When Sc1 W1 [R-3m] is calculated with r2SCAN, the formation energy is 0.20 eV per atom.

When In3 O3 Sc1 [P-3m1] is calculated with r2SCAN, the formation energy is -1.97 eV per atom.

We ran r2SCAN on Sc2MoN [P4/nmm] and found that its formation energy is -1.08 eV per atom.

We ran r2SCAN on Sr2Y2O5 [C2/m] and found that its formation energy is -3.42 eV per atom.

We ran r2SCAN on Ge2 In1 [I4₁/amd] and found that its formation energy is 0.12 eV per atom.

We ran r²SCAN+U on BaHfO2(O2) [P42/mmc] and found that its formation energy is -2.94 eV per atom.

We ran r²SCAN+U on Cr2VO6 [Cm] and found that its formation energy is -2.24 eV per atom.

When BiSb2S5 [Imm2] is calculated with r²SCAN+rVV10, the formation energy is -0.33 eV per atom.

We ran r²SCAN+U on SrMn3O4 [P21] and found that its formation energy is -2.18 eV per atom.

When In2AlN2 [I-4m2] is calculated with r2SCAN, the formation energy is -0.45 eV per atom.

We ran HSE06 on Pd3TiO5 [P2/m] and found that its formation energy is -1.40 eV per atom.

We ran r2SCAN on Co2 Mn1 W1 [Cmcm] (NSP calculation) and found that its formation energy is 0.32 eV per atom.

When Co2 Ru5 [Cmc2₁] is calculated with r2SCAN, the formation energy is 0.04 eV per atom.

When copper(I) chromite [R-3m] is calculated with r²SCAN+U, the formation energy is -1.76 eV per atom. As measured, it has a formation enthalpy of -670.8 kJ/mol, or -1.738 eV/atom (delafossite 3R, powder, 298 K, third-law analysis of literature emf data with measured heat capacity).

When H12 K4 Li1 Mn3 [Im-3m] is calculated with r2SCAN, the formation energy is -0.21 eV per atom.

We ran r²SCAN+rVV10 on Cu3 Te2 [P2₁/m] (NSP calculation) and found that its formation energy is -0.07 eV per atom.

When Ti3B [I4/mmm] is calculated with r2SCAN, the formation energy is -0.23 eV per atom.

We ran r²SCAN+rVV10 on Ag1 Bi1 Cu1 [P1] and found that its formation energy is 0.06 eV per atom.

When Ti2FeNi [Fm-3m] (no spin) is calculated with r2SCAN, the formation energy is -0.24 eV per atom. Experiment gives Ti2FeNi (alloy, Pm-3m) a formation enthalpy of -136.8 kJ/mol (300 K, solution calorimetry in liquid Al).

When Cu5 Sn2 Ta2 Te10 [P-4] is calculated with r²SCAN+rVV10, the formation energy is -0.26 eV per atom.

When Cu2SiO5 [P-1] is calculated with r2SCAN, the formation energy is -1.48 eV per atom.

We ran r²SCAN+rVV10 on La1 Sb1 Te3 [Pm] and found that its formation energy is -0.97 eV per atom.

We ran r2SCAN on LaAu3C3 [P21/m] and found that its formation energy is -0.37 eV per atom.

We ran r²SCAN+rVV10 on Pd1 Te4 [P2₁/c] and found that its formation energy is -0.12 eV per atom.